First-principles data

Ni₆PSn₂ (P6̄2m)
functional: r²SCAN
remark: doubtful: it includes the strain energy of another functional's geometry
formation energy per atom: -0.3 eV atom⁻¹

ordered Si₀.₅Sn₀.₅ (P6₃mc), (112̄0) slab, 6.3 Å film, hydrogen-capped
functional: r²SCAN
calculated electronic band gap: 2.2 eV

InGaO₃ (Cm), Hg_{In} center (6-fold site), 1 in 6
functional: PBE0
calculated gap between the highest occupied and lowest unoccupied levels: 1.952 eV
net μ_spin per cell: 1 Bohr magnetons
largest local spin magnetic moment μ_spin: 0.247 Bohr magnetons

rock-salt HfN (Fm3̄m)
functional: GGA-PBE
lattice parameter a: 4.535 Å
experimental value: a = 4.527 Å (powder X-ray diffraction)

MgCd4ZnS6 (Pm)
functional: DFT-LDA
cell volume per atom: 23 Å^3/atom

Ge₂Si (F222), P_{Si} center, under -1% of biaxial strain in the (110) plane ({100} on the underlying cubic axes), 1 in 10
functional: GGA-PBEsol
lattice parameter a: 5.551 Å
unit-cell parameter b: 5.652 Å
c-axis length: 16.58 Å
mean distance between the dopant and its 4 nearest neighbours: 2.409 Å
relative change in mean atomic volume: 0.164 %

BaMg₄Si₃ (P4/mmm), Ge_{Si} center (9-fold site), 8.33% Ge
functional: DFT-LDA
DOS near EF (about ±0.4 eV): 0.187 states/eV per atom

ordered In₀.₅Ga₀.₅Se₀.₇₅Te₀.₂₅ (Pm), 2D slab, 1 layer
functional: PET-MAD-S 1.6+D3(BJ) (machine-learned potential)
cleavage energy: 0.3 J/m^2

LiGaS₂ (Pmn2₁)
functional: GGA-PBEsol
harmonic average of the effective mass of holes over crystal directions: 1.035 mₑ
Voigt–Reuss–Hill shear modulus: 17.50 GPa
aggregate Young's modulus Y (VRH): 46.16 GPa

TlGaSeTe (P4/mbm), (100) slab, 12.7 Å film
functional: PW91
electron affinity: 4.8 eV

W₂CoPtP₂ (Pmn2₁)
functional: GGA-PBE
DOS near EF (about ±0.4 eV): 0.612 states/eV per atom

BaSr3S6 (Imm2)
functional: PBEsol+D3(BJ)
formation energy per atom: -2.0 eV atom⁻¹